DFT results

HSE06 gives SnSi2O6 (C222) a computed lowest direct bandgap of 4.987 eV.

PBE+D3(BJ) gives In2SeS (R3m) a volume of 27.4 Å^3/atom.

LDA predicts that Mn2Sb2Te5 (P-3m1) (+3% shear strain between [1-100] and [0001]) has a DOS within ~0.2 eV of E_F of 0.166 states/eV per atom, a spin polarization near E_F of 21.04 % and a largest atomic spin magnetic moment of 4.620 Bohr magnetons.

PBE0 predicts that a sheet of GeBiInTe4 (+1% biaxial strain in its plane) (remark: doubtful) has a conduction band minimum below the vacuum level of 4.22 eV.

HSE06@PBE predicts that a sheet of ordered Hf0.8Zr0.2S2 (in-plane uniaxial ε = +3%, ⊥ shortest lattice translation) has a computed lowest direct bandgap of 2.129 eV.

PBEsol predicts that LaLuF6 (P2/m) (+2.4% [010] uniaxial strain, lateral dimensions fixed) has a computed lowest direct bandgap of 6.435 eV.

As measured, NiCl2 (R-3m) at ambient pressure has an ordered moment of 2.11 μB (for Ni). r2SCAN predicts that CdCl2-type NiCl2 (P = 4.5 GPa) has a largest atomic spin magnetic moment of 1.578 Bohr magnetons.

PBEsol gives ScSr2VO6 (P4/mmm) (at 4 GPa) a DOS within ~0.2 eV of E_F of 0.114 states/eV per atom.

PBEsol predicts that Zr2CuSe4 (Fd-3m) (+0.5% biaxial strain in the (110) plane) has a DOS within ~0.4 eV of E_F of 0.378 states/eV per atom, an E_strain of 0.335 meV atom⁻¹ and an average of the two in-plane principal stresses (tension taken as positive) of 0.511 GPa.

PBEsol gives CeB3C3 (R3m) ((0001) biaxial strain, ε = +1.5%) a volume of 9.5 Å^3/atom.

r2SCAN gives a sheet of ordered Hf0.75Ti0.25S2 (biaxial in-plane strain ε = +1%) an E_strain of 2.362 meV atom⁻¹ and an avg. in-plane σ_2D (tension > 0) of 0.993 N/m.

In the lab, unstrained CaF2 (fluorite, Fm-3m) shows a static permittivity of 6.8. r2SCAN predicts that CaF2 (Fm-3m) (+1% biaxial strain in the (111) plane, other dimensions held) has a low-frequency dielectric constant of 7.7.

PBE gives TiRu6Ge3Si3 (P3m1) a volume of 15.0 Å^3/atom.

revPBE gives Ta4BC (P4/mcc) a DOS within ~0.4 eV of E_F of 0.433 states/eV per atom.

Experimentally, WSe2 (P63/mmc) has a volume of 20.15 Å³/atom (diffraction). PBE+D3(BJ) predicts that Td-WSe2 has a volume of 20.4 Å^3/atom.

CHGNet 0.3.0 (machine-learned potential) gives Sr2HfMnO6 (P4/mmm) (remark: not the ground state) an elastic constant C44 of 59.32 GPa, a Hill-averaged Poisson ratio of 0.277, an isotropic aggregate V_P of 5.928 km s⁻¹, a transverse wave speed c_T in a polycrystalline solid of 3.290 km s⁻¹ and a Debye temperature (elastic) of 463.5 K.